Calculated properties

| Crystal | Space group | Case | Method | Remark | Result | experiment |
|---|---|---|---|---|---|---|
| HfZr2S3Se3 | R3 | - | rev-vdW-DF2 | - | mean atomic volume 23.6 A^3/atom | - |
| ordered SnSe0.75Te0.25 | - | sheet | SCAN+rVV10 | doubtful | average electron effective mass 0.16 m_0 | - |
| RuAg2O2F4 | C2/m | -3% biaxial strain in the (010) plane, other dimensions held | hybrid DFT (HSE06) | - | theoretical lowest direct bandgap 2.042 eV | - |
| Fe5CoSi2 | P-4m2 | - | vdW-DF-cx | - | DOS within ~0.2 eV of EF 0.550 states/eV per atom; spin polarization ratio near the Fermi energy 16.03 %; highest spin magnetic moment among all atomic sites 2.489 μ_B | - |
| BaAg2SiS3Se | Cmm2 | - | DFT (PBEsol) | doubtful | relative permittivity εr (electronic contribution, averaged over directions) 7.054; long-wavelength index of refraction (isotropic average) 2.656 | - |
| ZrTiPt2Si2 | R3m | - | DFT (r2SCAN) | - | formation enthalpy -1.09 eV atom⁻¹ | - |
| Ca2AgBiS4 | P2/m | - | PET-MAD-S 1.6 (machine-learned potential) | - | bulk modulus K 62 GPa | - |
| MnIn2S2Se2 | C2 | 120° spin spiral | hybrid DFT (HSE06) | - | theoretical bandgap 2.07 eV | - |
| YHfPt2 | P4/mmm | - | rev-vdW-DF2 | - | Fermi-surface average of vF 4.520 10⁵ m/s | - |
| In2Al2STe3 | P3m1 | (0001) biaxial strain, ε = +2% | PBEsol+D3(BJ) | - | theoretical lowest direct bandgap 0.376 eV | - |
| alpha-ThSi2-type LaSi2 | - | - | DFT-LDA | - | DOS within ~0.4 eV of EF 0.535 states/eV per atom | - |
| CdZn5Se4Te2 | P31m | - | hybrid DFT (HSE06) | - | formation enthalpy -0.75 eV atom⁻¹ | - |
| CaLa2Zn6 | P6/mmm | - | SG4 | - | DOS within ~0.2 eV of EF 0.740 states/eV per atom | - |
| Ba2Zn2Se3S | P1 | - | DFT (r2SCAN) | - | formation enthalpy -1.53 eV atom⁻¹ | - |
| V6Al2C | Immm | - | SevenNet-0 (machine-learned potential) | doubtful | formation enthalpy -0.26 eV atom⁻¹ | - |
| Zr3PdNi3Bi4 | Pm | - | SCAN | - | DOS within ~0.4 eV of EF 0.467 states/eV per atom | - |
| Au3Cu | Pm-3m | +1% biaxial strain in the (111) plane | EAM (force field) | - | mean atomic volume 15.4 A^3/atom | unstrained Au3Cu (Pm-3m): volume = 17.07 Å³/atom (diffraction) |
| ScRuZn5 | P4/mmm | - | rMS-RPBEl | - | DOS within ~0.2 eV of EF 0.588 states/eV per atom | - |
| Ni7SnAl4 | P-3m1 | - | DFT (r2SCAN) | - | DOS within ~0.4 eV of EF 0.524 states/eV per atom | - |
| Mo2Ru3 | P3m1 | at a pressure of 4 GPa | DFT (r2SCAN) | - | mean atomic volume 14.2 A^3/atom | - |
| Cd8Mg2SeSTe8 | P1 | at a pressure of 6 GPa | DFT (PBEsol) | - | theoretical bandgap 1.12 eV | - |
| Sc4CoGa3 | Pmm2 | - | DFT (PBEsol) | - | mean atomic volume 18.1 A^3/atom | - |
| Bi3Sb2Se | Immm | - | PET-OMAD-S (machine-learned potential) | - | lowest q = 0 optical phonon frequency ν_opt (minus sign if imaginary) -45.95 cm-1 | - |
| TaNb2Mo8 | C2/m | (001) biaxial strain, ε = -1% | DFT (r2SCAN) | - | DOS within ~0.4 eV of EF 0.487 states/eV per atom; strain energy per atom 3.316 meV/atom; mean in-plane stress σ∥ (positive = tensile) -3.346 GPa | - |